| Crystal | Symmetry | Case | Functional | Remark | Result | expt. |
|---|---|---|---|---|---|---|
| K4FeTe3 | Cc | - | DFT (r2SCAN) | - | volumetric mass density 3.09 g/cm^3; energy relative to competing phases 71 meV per atom; energy of cohesion 2.78 eV per atom | - |
| Fe3O2(BO3) | P2/m | - | r2SCAN+U | - | volumetric mass density 4.75 g/cm^3; energy relative to competing phases -22 meV per atom | Fe3O2(BO3) (paigeite, Pbam): density 4.7 g/cm³ |
| Mn4Si7 | C2/m, #12 | - | the learned potential PET-OMATPES, at its own relaxed structure and not DFT's | - | equilibrium volume predicted by a machine-learned interatomic potential 11.62 A^3/atom; E_f (MLIP energies, MLIP-relaxed geometries) -0.274 eV per atom; MLIP energy above competing phases (MLIP-relaxed structures) 9 meV per atom | Mn4Si7 (P-4c2): volume 12.16 Å³/atom (diffraction), formation enthalpy -308.5 kJ/mol, or -0.2907 eV/atom (298 K) |
| LaMoN3 | Pna21 | - | r2SCANh | - | calculated lowest direct bandgap 1.77 eV; volumetric mass density 7.05 g/cm^3; energy relative to competing phases 13 meV per atom | - |
| TiTlF5 | Pnma, #62 | - | G0W0 with the Bethe-Salpeter equation (from r2SCAN) | estimated for the indirect exciton, with the direct one at 5.51 eV | calculated G0W0+BSE optical gap 5.25 eV | - |
| V3LaO6 | P42, #77 | - | r2SCAN+U | - | volumetric mass density 5.78 g/cm^3; energy relative to competing phases 63 meV per atom | - |
| Pb3Se2Cl2 | C2/m, #12 | - | r2SCAN+rVV10 | - | calculated lowest direct bandgap 1.52 eV | - |
| CuMgCrTe3 | C2/m | - | r2SCAN+rVV10 | the magnetic order is undecided | maximum magnetic moment on an individual atom 3.51 μB; magnetisation μ_0M 0.00 T; abs((N_↑ − N_↓)/(N_↑ + N_↓)) at E_F 0.00 %; min(E_non-FM) − E_FM -3 meV per magnetic atom | - |
| W2Mg4O9 | C2/c, #15 | - | r2SCAN+U | - | energy lowering from the most stable collinear to a spiral spin structure 0.0 meV per magnetic atom; angular deviation δθ from collinearity for the nearest twisted spin pair in the magnetic spiral 0.00 deg; twist rate of the spin spiral 0 ° per nm | - |
| InCr2C | P63/mmc, #194 | - | DFT (r2SCAN) | - | maximum magnetic moment on an individual atom 2.07 μB; magnetisation μ_0M 0.00 T; abs((N_↑ − N_↓)/(N_↑ + N_↓)) at E_F 0.00 %; min(E_non-FM) − E_FM -147 meV per magnetic atom | - |
| Cs2XeF6 | Cmce, #64 | - | hybrid DFT (HSE06) | - | calculated bandgap 2.9 eV | - |
| diboron trioxide | C2, #5 | - | hybrid DFT (HSE06) | - | calculated bandgap 7.6 eV | B2O3 (α, hexagonal, P3121): band gap 9.0 eV |
| AlCu2NiMn2 | C2/m, #12 | - | DFT (r2SCAN) | - | bulk modulus B 129 GPa | - |
| zincblende magnesium telluride | - | - | diffusion Monte Carlo on cohesion (with LDA's fixed nodes) | - | DMC cohesive energy 3.10 eV per atom | MgTe (phase not stated): cohesive energy 2.86 eV per atom (heats of formation) |
| AlPO4 | I4/m | compare: structure | RPBE | - | V_RPBE 13.85 A^3/atom; ΔE_f (RPBE) -2.139 eV per atom | AlPO4 (P3121): volume 12.89 Å³/atom (diffraction); AlPO4 (phase not stated): formation enthalpy -1733.8 kJ/mol, or -2.9949 eV/atom (single crystal, 298 K) |
| ScHf(CN2)2N | P-1 | - | r2SCAN+rVV10 | - | volumetric mass density 4.41 g/cm^3; energy relative to competing phases 56 meV per atom; energy of cohesion 6.60 eV per atom | - |
| Mn3Cr2H5 | P4/m, #83 | - | DFT (r2SCAN) | - | maximum magnetic moment on an individual atom 2.56 μB; magnetisation μ_0M 0.00 T; abs((N_↑ − N_↓)/(N_↑ + N_↓)) at E_F 0.00 % | - |
| V3Ti9Ba11KN24 | Cmm2, #35 | - | DFT (r2SCAN) | - | G-modulus 47 GPa; Young's modulus E 123 GPa | - |
| Ga3LaO3 | P-1, #2 | - | DFT (r2SCAN) | - | heat of formation -2.0 eV per atom | - |
| Mg2FeOsO6 | R3 | - | r2SCAN+U | - | bulk modulus B 186 GPa | - |
| KNaMoO2F4 | P4/nmm | - | HSE06 with spin-orbit coupling | - | calculated bandgap 3.3 eV | - |
| Sn2MnO6 | P42/mnm, #136 | - | r2SCAN+U | - | maximum magnetic moment on an individual atom 2.66 μB; magnetisation μ_0M 0.35 T; min(E_non-FM) − E_FM 4 meV per magnetic atom | - |
| Ni24Fe3Si5 | Pm-3m, #221 | - | DFT (r2SCAN) | - | mean atomic volume 11 A^3/atom | - |
| Mg2SiO4 | Pbam | - | DFT (r2SCAN) | - | volumetric mass density 3.80 g/cm^3; energy relative to competing phases 171 meV per atom; energy of cohesion 5.69 eV per atom | Mg2SiO4 (forsterite, Pnma): density 3.2 g/cm³ |
| PdCo2Y2 | I4/mmm, #139 | - | DFT (r2SCAN) | - | maximum magnetic moment on an individual atom 1.77 μB; magnetisation μ_0M 0.00 T; abs((N_↑ − N_↓)/(N_↑ + N_↓)) at E_F 0.00 %; min(E_non-FM) − E_FM -4 meV per magnetic atom | - |
| BiAgCa | F-43m, #216 | - | r2SCAN+rVV10 | - | net magnetic moment μ 0.0 Bohr magnetons per atom | - |
| Cu3VO6 | P-1 | - | hybrid DFT (HSE06) | - | maximum magnetic moment on an individual atom 0.73 μB; magnetisation μ_0M 0.00 T; min(E_non-FM) − E_FM -4 meV per magnetic atom | - |
| α-trigermanium tetranitride | - | (10-12) face | DFT (r2SCAN) | - | surface energy 2.2 J m⁻² | - |
| Al2FeGe | Cmc21, #36 | - | DFT (r2SCAN) | - | maximum magnetic moment on an individual atom 1.34 μB; magnetisation μ_0M 0.00 T; abs((N_↑ − N_↓)/(N_↑ + N_↓)) at E_F 0.00 %; min(E_non-FM) − E_FM -41.6 meV per magnetic atom | - |
| VCu3S3 | P1, #1 | - | r2SCAN+rVV10 | - | mean atomic volume 16 A^3/atom | - |
| FeCsSiO4 | C2, #5 | - | DFT (r2SCAN) | - | volumetric mass density 3.82 g/cm^3; energy relative to competing phases 55 meV per atom; energy of cohesion 5.39 eV per atom | - |
| Al12Ni7Na10O36 | C2/m, #12 | - | DFT (r2SCAN) | - | heat of formation -2.3 eV per atom | - |